Computed values

## CrPtTe<sub>4</sub> (P2/m, monoclinic), at 4 GPa
rev-vdW-DF2 results
unit-cell parameter a: 5.395 Å
lattice constant b: 3.931 Å
c-axis length: 6.755 Å
calculated density: 8.780 g/cm3
mean distance to the closest neighbouring atom: 2.667 Å
distance from chromium to the closest atom in its first coordination shell: 2.659 Å

## paraelectric lithium metaniobate (R-3c, rhombohedral)
DFT-PBEsol results
theoretical minimum vertical band gap: 2.654 eV
expt.: LiNbO3 (R3c): smallest direct gap 4.3 eV (single crystal, 298 K, direct transition)

## chalcostibite-type copper antimony diselenide, +3% biaxial strain in the (001) plane, other dimensions held
hybrid DFT (HSE06) results
theoretical energy gap: 1.08 eV
expt.: unstrained CuSbSe2 (Pnma): band gap 1.09 eV

## lithium bismuthate (C2/m, monoclinic)
DFT-PBEsol results
E<sub>form</sub>: -1.26 eV per atom

## MoSSe (P-6m2, hexagonal), +4.5% shear strain between [1-100] and [0001]
GW (G₀W₀@PBE) results
theoretical energy gap: 1.10 eV
expt.: MoSSe (P3m1): optical gap 1.68 eV (film, 1 layer, photoluminescence)

## beta-InSe (P63/mmc)
PBE+D3 results
remark: doubtful: it includes the strain energy of another functional's geometry
E<sub>form</sub>: -0.53 eV per atom
expt.: InSe (R3m): formation enthalpy -118 kJ/mol (at 298 K)

## FeCoPt2 (Fm-3m)
DFT-PBE results
remark: not the ground state
density of states within about 0.2 eV of the Fermi energy: 1.343 states/eV per atom
average v<sub>F</sub>: 2.614 10⁵ m/s
spin polarization around the Fermi energy: -82.80 %
largest local magnetic moment (spin contribution): 3.020 μ_B

## MnFeSe<sub>2</sub> (P-3m1, trigonal), -0.8% uniaxial strain along [0001]
DFT-PBE results
remark: doubtful
density of states within about 0.2 eV of the Fermi energy: 0.421 states/eV per atom
spin polarization around the Fermi energy: 40.40 %

## L10 CoPd
MACE-MPA-0 (machine-learned potential) results
mean atomic volume: 13.4 Å³/atom

## In2AlSb3 (I-4m2), -0.5% biaxial strain in the (001) plane
DFT (r2SCAN) results
remark: without LO-TO splitting
highest-frequency Γ mode without LO–TO splitting: 312 1/cm

## ordered K<sub>0.5</sub>Li<sub>0.5</sub>TaSe<sub>3</sub> (R3, rhombohedral)
DFT-PBE results
mean atomic volume: 25.2 Å³/atom

## GeBi<sub>2</sub>Sb<sub>2</sub>Te<sub>7</sub> (P3m1, trigonal)
PET-MAD-S 1.6 (machine-learned potential) results
remark: doubtful: it includes the strain energy of another functional's geometry
E<sub>form</sub>: -0.18 eV per atom

## BaK<sub>2</sub>S<sub>2</sub> (P-3m1, trigonal)
DFT (r2SCAN) results
C33: 37.20 GPa
C44: 16.26 GPa
Poisson's ratio ν<sub>H</sub> in the Hill approximation: 0.291
polycrystalline longitudinal sound velocity: 4.076 km/s
transverse elastic wave velocity in the polycrystal: 2.214 km/s
Θ<sub>D</sub> (elastic): 229.9 K

## WReS<sub>4</sub> (P2<sub>1</sub>/m, monoclinic), at 2 GPa
r2SCAN+D3(BJ) results
density of states within about 0.4 eV of the Fermi energy: 0.303 states/eV per atom

## scandium orthoaluminate (R3c, rhombohedral)
DFT-PBE results
theoretical minimum vertical band gap: 4.775 eV

## Fe<sub>2</sub>CoAu (P4/mmm, tetragonal), -1.5% biaxial strain in the (110) plane
DFT-PBEsol results
total magnetic moment per atom: 1.81 μ_B/atom

## Cu<sub>2</sub>ZnSnO<sub>4</sub> (P-3m1, trigonal), at 2 GPa
rigid-ion Morse (force field) results
mean atomic volume: 13.0 Å³/atom

## PbGa<sub>5</sub>P<sub>4</sub> (R3m, rhombohedral)
DFT (LDA) results
mean atomic volume: 21.2 Å³/atom

## L12-ordered Fe<sub>3</sub>Au
DFT-PBEsol results
B<sub>0</sub>: 203 GPa

## In<sub>3</sub>Te<sub>4</sub> (Fd-3m, cubic)
DFT (LDA) results
E<sub>form</sub>: -0.23 eV per atom

## WTa<sub>3</sub>SSe<sub>7</sub> (P3m1, trigonal)
rev-vdW-DF2 results
E<sub>form</sub>: -0.78 eV per atom

## vacancy-ordered double perovskite rubidium hexachlorotitanate(IV)
DFT-PBE results
unit-cell parameter a: 10.23 Å
calculated density: 2.677 g/cm3
mean distance to the closest neighbouring atom: 2.642 Å
expt.: a = 9.94 Å (K2PtCl6 type (J1_1)), density 2.92 g/cm³ (298 K)

## NiAs-type chromium(II) telluride, +2.25% shear strain between [11-20] and [0001]
DFT-PBE results
density of states within about 0.2 eV of the Fermi energy: 0.560 states/eV per atom
average v<sub>F</sub>: 3.717 10⁵ m/s
spin polarization around the Fermi energy: 42.01 %
largest local magnetic moment (spin contribution): 3.361 μ_B
total energy per atom referenced to zero strain: 1.063 meV atom⁻¹
τ: 0.642 GPa
expt.: unstrained CrTe (NiAs type, P63/mmc): ordered moment 2.45 μB (for Cr)

## Cu<sub>3</sub>Sn (Pmmn, orthorhombic), -1.6% biaxial strain in the (001) plane
DFT-PBE results
unit-cell parameter a: 4.276 Å
lattice constant b: 5.410 Å
c-axis length: 5.016 Å
calculated density: 8.853 g/cm3
mean distance to the closest neighbouring atom: 2.640 Å
distance from copper to the closest atom in its first coordination shell: 2.613 Å
expt.: Cu3Sn (Pmmn): a = 4.32, b = 5.49, c = 4.74 Å (diffraction, on the paper's own axes); unstrained Cu3Sn (orthorhombic Cu3Ti type, Pmmn): density 8.9 g/cm³

## lead metaantimonate (R-3m, rhombohedral), at 1.5 GPa
DFT-PBE results
m<sub>e</sub>*: 2.97 mₑ

## ordered MoTe<sub>1.5</sub>S<sub>0.5</sub>, free-standing 2D crystal, +4.8% biaxial strain in its plane
optB88-vdW results
remark: doubtful
IP: 4.75 eV

## TaSi (Fm-3m, cubic)
MS2 results
remark: without LO-TO splitting
highest-frequency Γ mode without LO–TO splitting: 371 1/cm

## RuIrSi4 (P4/mmm), on the lattice of RuCoSi4
AM05 results
theoretical energy gap: 0.00 eV

## ordered AlP<sub>0.25</sub>As<sub>0.75</sub> (P-4m2, tetragonal)
PBE+D3(BJ) results
E<sub>form</sub>: -0.48 eV per atom

## Ru<sub>9</sub>Rh (P-6m2, hexagonal)
DFT-PBEsol results
mean atomic volume: 13.3 Å³/atom

## ordered CdS<sub>0.5</sub>Se<sub>0.5</sub> (R-3m, rhombohedral), -0.8% biaxial strain in the (0001) plane
DFT-PBE results
total energy per atom referenced to zero strain: 0.996 meV atom⁻¹
average in-plane normal stress (+ tensile, − compressive): -0.884 GPa

## Ca<sub>2</sub>LuVO<sub>6</sub> (P2<sub>1</sub>/c, monoclinic)
PBE+U results
unit-cell parameter a: 5.491 Å
lattice constant b: 5.677 Å
c-axis length: 9.566 Å
lattice angle β of the conventional cell: 124.6 °